Simulation summary

AlTaW (P3m1, no. 156) / PBE / volume: 16.6 Å³ per atom
monoclinic copper germanium sulfide / PBE / computed band gap: 0.09 eV; vs measured: band gap 1.59 eV (exciton photoluminescence)
AlFeTh (P-62m, no. 189) / r2SCAN / volume: 20.0 Å³ per atom
La4O4Se3 (Amm2, no. 38) / r²SCANh / formation energy: -3.17 eV per atom
B2CaNi3 (P6222, no. 180) / PBE / formation energy: -0.35 eV per atom
NaVO(PO4) (sodium vanadyl phosphate) (Cc, no. 9) / r2SCAN / density: 3.49 g/cm³ / cohesive energy: 5.47 eV/atom
Ni3SiW2 (R-3m, no. 166) / PBE / bulk modulus: 270 GPa
Au2K4O (I4/mmm, no. 139) / r2SCAN / magnetic moment: 0.00 μB per atom
2H-barium nickelate (P63/mmc, no. 194) / r²SCAN+U, harmonic / lowest optical phonon at Γ (negative if imaginary) by r2SCAN+U: 33 cm⁻¹ / highest phonon at Γ without the LO shift by r2SCAN+U: 647 cm⁻¹ / lowest phonon among the waves that double the cell (negative if imaginary) by r2SCAN+U: -18 cm⁻¹ / most imaginary phonon (negative, or 0 if there is none) by r2SCAN+U: -18 cm⁻¹ / top of the phonon spectrum by r2SCAN+U: 668 cm⁻¹
BaCuScS3 (Cmcm) / HSE06 / computed least direct gap: 2.04 eV / density: 4.43 g/cm³; vs measured: band gap 2.06 eV (powder, diffuse reflection spectroscopy)
Cu3F4H2O2 (P21/c, no. 14) / r2SCAN (remark: the magnetic order is undecided) / magnetic moment: 0.09 μB per atom
As2Co4O11 (P-1, no. 2) / r²SCAN+U / density: 5.27 g/cm³ / energy above competing phases: 43 meV/atom
BiCl6K2Tl (P21, no. 4) / r²SCAN+rVV10 / volume: 30.7 Å³ per atom
BCo2Ga2Mn4 (I4/mmm, no. 139) / r2SCAN / volume: 12.3 Å³ per atom
Rb2AlF5 (rubidium pentafluoroaluminate) (P4/mmm, no. 123) / HSE06 / magnetic moment: 0.00 μB per atom
Tl2AuCrF6 (Fm-3m) / r2SCAN / magnetisation μ0M in r2SCAN: 0.00 T
F6MnPdRb2 (P4/mmm, no. 123) / r²SCAN+U fit to orders / mean-field Néel temperature by the fit to orders: 1121 K
FeV (Cmmm, no. 65) / r2SCAN / bulk modulus: 173 GPa; vs measured: FeV (Pm-3m): bulk modulus 176 GPa (ultrasonic pulse-echo)
LiIO4 (lithium periodate) (Pnc2, no. 30) / r2SCAN / density: 4.97 g/cm³ / energy above competing phases: 136 meV/atom / cohesive energy: 3.07 eV/atom
Mg10Sb2Si2Te3 (C2, no. 5) / PBE / volume: 28.8 Å³ per atom
ReCl5 (rhenium pentachloride) (I4/m, no. 87) / r²SCAN+rVV10 / computed band gap: 0.39 eV
ZnIn2Te4 (zinc indium telluride) (I-4, no. 82) / r²SCAN+rVV10 / density: 5.72 g/cm³ / energy above competing phases: -17 meV/atom / cohesive energy: 2.90 eV/atom; vs measured: density 5.83 g/cm³ (defect chalcopyrite)
TlBF4 (I41/amd) / PBE / volume: 16.6 Å³ per atom; vs measured: TlBF4 (Pnma): volume 16.17 Å³/atom (diffraction)
Cu2LiSe4Ta (I-42m, no. 121) / r²SCAN+rVV10 / formation energy: -0.75 eV per atom